In experiments on YAuGe (P63mc), a = 4.406, c = 7.301 Å (single crystal, 295 K, single-crystal X-ray diffraction). When YAuGe (space group P6$_3$mc, No. 186) is calculated with revPBE+D3, the lattice parameter a is 4.420 Å and the c-axis lattice parameter is 7.124 Å.

When NiWO4 (P2/c) is measured, a = 4.599, b = 5.664 Å (monoclinic wolframite, 300 K, powder XRD, on the paper's own axes). We ran r2SCAN+D3 on wolframite nickel tungstate and found that its lattice parameter a is 4.568 Å, its unit-cell edge length b is 5.645 Å, its c-axis lattice parameter is 4.891 Å and its β is 89.77 degrees.

Experimentally, PrScO3 (Pnma) has a = 5.78, b = 8.024, c = 5.607 Å (orthorhombic perovskite, Pnma setting, powder X-ray diffraction, on the paper's own axes). When PrScO3 (space group Pnma) is calculated with revTPSS, the lattice parameter a is 5.808 Å, the unit-cell edge length b is 8.055 Å and the c-axis lattice parameter is 5.615 Å.

In experiments on FeV2O4 (Fd-3m), a = 8.454 Å (cubic spinel, 298 K). When cubic FeV$_2$O$_4$ is calculated with vdW-DF-cx, the lattice parameter a is 8.323 Å.

Measurements on AuIn2 (Fm-3m) find a = 6.5 Å (C1 (fluorite or antifluorite type)). When fluorite-type AuIn$_2$ is calculated with rev-vdW-DF2, the lattice parameter a is 6.639 Å.

Experiment gives HfCo (Pm-3m) a = 3.164 Å (CsCl type). When B2 HfCo (space group Pm-3m, No. 221) is calculated with rev-vdW-DF2, the lattice parameter a is 3.124 Å.

When In2BP3O12 (P63/m) is measured, a = 8.17, c = 7.737 Å (293 K, diffraction). We ran HSE06 on In2BP3O12 (space group P63/m) and found that its lattice parameter a is 8.255 Å and its c-axis lattice parameter is 7.818 Å.

When Th2Se5 (Pbcn) is measured, a = 7.922, b = 10.716, c = 7.938 Å (diffraction, on the paper's own axes). When Th$_2$Se$_5$ (space group Pbcn, No. 60) is calculated with revTPSS, the lattice parameter a is 7.965 Å, the unit-cell edge length b is 10.693 Å and the c-axis lattice parameter is 7.968 Å.

When CsLaP$_4$O$_{12}$ (space group P2$_1$, No. 4) is calculated with r2SCAN, the lattice parameter a is 7.258 Å, the unit-cell edge length b is 9.335 Å and the c-axis lattice parameter is 8.879 Å.

In the lab, Ni2MnIn (Fm-3m) shows a = 6.069 Å (L21, 298 K). We ran r2SCAN on Ni$_2$MnIn (space group Fm-3m, No. 225) and found that its lattice parameter a is 6.031 Å.

As measured, SrSiO3 (C2/c) has a = 12.305, b = 7.129, c = 10.861 Å (single crystal, single-crystal diffraction, on the paper's own axes). When pseudowollastonite-type strontium metasilicate is calculated with MS2, the lattice parameter a is 12.347 Å, the unit-cell edge length b is 7.151 Å, the c-axis lattice parameter is 10.883 Å and the β is 111.67 degrees.

As measured, Mo2N (I41/amd) has a = 4.204 Å (β, tetragonal). We ran optB86b-vdW on tetragonal dimolybdenum nitride and found that its lattice parameter a is 4.242 Å and its c-axis lattice parameter is 7.973 Å.

Measurements on YbAgGe (P-62m) find a = 7.052, c = 4.139 Å (diffraction). We ran optB88-vdW on YbAgGe (space group P-62m, No. 189) and found that its lattice parameter a is 7.161 Å and its c-axis lattice parameter is 4.236 Å.

As measured, Mn2VAl (Fm-3m) has a = 5.932 Å (L2_1). When Heusler Mn$_2$VAl (space group Fm-3m, No. 225) is calculated with OFR2, the lattice parameter a is 5.788 Å.

When NaGe3P3 (Pmc21) is measured, a = 3.628, b = 8.407, c = 10.332 Å (93 K, diffraction, on the paper's own axes). When NaGe3P3 (space group Pmc21) is calculated with OFR2, the lattice parameter a is 3.612 Å, the unit-cell edge length b is 8.327 Å and the c-axis lattice parameter is 10.328 Å.

In experiments on FeSb2S4 (Pnma), a = 11.401, b = 3.758, c = 14.148 Å (diffraction, on the paper's own axes). We ran r2SCAN+D3 on berthierite (FeSb$_2$S$_4$) (space group Pnma, No. 62) (remark: D3 may have made this false) and found that its lattice parameter a is 11.431 Å, its unit-cell edge length b is 3.740 Å and its c-axis lattice parameter is 14.073 Å.

We ran LDA on Ru$_2$VSi (space group Fm-3m, No. 225) and found that its lattice parameter a is 5.830 Å.

When KAg$_2$SbS$_3$ (space group P-1, No. 2) is calculated with HSE06, the lattice parameter a is 6.850 Å, the unit-cell edge length b is 9.495 Å, the c-axis lattice parameter is 11.081 Å, the lattice angle α is 91.60 degrees, the β is 92.50 degrees and the unit-cell parameter γ is 89.91 degrees.

When Cu2MnAl (Fm-3m) is measured, a = 5.9 Å. We ran PBEsol on Cu$_2$MnAl Heusler alloy (space group Fm-3m, No. 225) and found that its lattice parameter a is 5.845 Å.

When ScFe2 (P63/mmc) is measured, a = 4.954, c = 8.104 Å (powder, energy-dispersive XRD at zero pressure). We ran PBEsol on MgZn2-type ScFe$_2$ and found that its lattice parameter a is 4.822 Å and its c-axis lattice parameter is 7.915 Å.

When SrMgSnSe4 (Fdd2) is measured, a = 21.76, b = 21.858, c = 13.406 Å (293 K, diffraction, on the paper's own axes). When SrMgSnSe$_4$ (space group Fdd2, No. 43) is calculated with vdW-DF3-opt2, the lattice parameter a is 21.741 Å, the unit-cell edge length b is 21.918 Å and the c-axis lattice parameter is 13.435 Å.

Experimentally, EuF3 (Pnma) has a = 6.623, b = 7.018, c = 4.396 Å (293 K, X-ray diffraction, on the paper's own axes). We ran PBE on orthorhombic europium(III) fluoride and found that its lattice parameter a is 6.674 Å, its unit-cell edge length b is 7.106 Å and its c-axis lattice parameter is 4.456 Å.

When La3Te4 (I-43d) is measured, a = 9.626 Å (cubic Th3P4 type, 300 K, powder XRD Rietveld). When La$_3$Te$_4$ (space group I-43d, No. 220) is calculated with RPBE, the lattice parameter a is 9.794 Å.

Experiment gives AuSn (P63/mmc) a = 4.323, c = 5.523 Å (NiAs (B8) type, powder, X-ray diffraction). When NiAs-type AuSn is calculated with BLYP, the lattice parameter a is 4.528 Å and the c-axis lattice parameter is 5.873 Å.

Experiment gives Tl2TeBr6 (P4/mnc) a = 7.468 Å (X-ray powder diffraction). When Tl$_2$TeBr$_6$ (space group P4/mnc, No. 128) is calculated with HSE06, the lattice parameter a is 7.555 Å and the c-axis lattice parameter is 11.198 Å.

When GdN (Fm-3m) is measured, a = 4.974 Å. When GdN (space group Fm-3m) is calculated with PBE, the lattice parameter a is 4.987 Å.

Experimentally, MnSn2 (I4/mcm) has a = 6.66, c = 5.44 Å (CuAl2 type, X-ray diffraction). When manganese distannide (MnSn$_2$) (space group I4/mcm, No. 140) is calculated with revPBE+D3, the lattice parameter a is 6.519 Å and the c-axis lattice parameter is 5.321 Å.

In experiments on Ba2BiInS5 (Cmc21), a = 4.253, b = 18.252, c = 12.685 Å (293 K, diffraction, on the paper's own axes). When Ba$_2$BiInS$_5$ (space group Cmc2$_1$, No. 36) is calculated with AM05, the lattice parameter a is 4.152 Å, the unit-cell edge length b is 18.356 Å and the c-axis lattice parameter is 12.750 Å.

When CsInCl$_3$ (space group I4/m, No. 87) is calculated with PBE, the lattice parameter a is 17.400 Å and the c-axis lattice parameter is 11.234 Å.

Experimentally, UO (Fm-3m) has a = 4.92 Å (NaCl type, 298 K). We ran PBEsol on rock salt uranium monoxide and found that its lattice parameter a is 4.790 Å.

In the lab, HoB2 (P6/mmm) shows a = 3.279, c = 3.811 Å (AlB2 type, X-ray powder diffraction). We ran HSE06+D3 on holmium diboride (HoB$_2$) (space group P6/mmm, No. 191) and found that its lattice parameter a is 3.237 Å and its c-axis lattice parameter is 3.776 Å.

We ran B3LYP on ScSI (space group Pmmn, No. 59) (remark: it relaxed far from the starting structure) and found that its lattice parameter a is 3.983 Å, its unit-cell edge length b is 5.116 Å and its c-axis lattice parameter is 14.363 Å.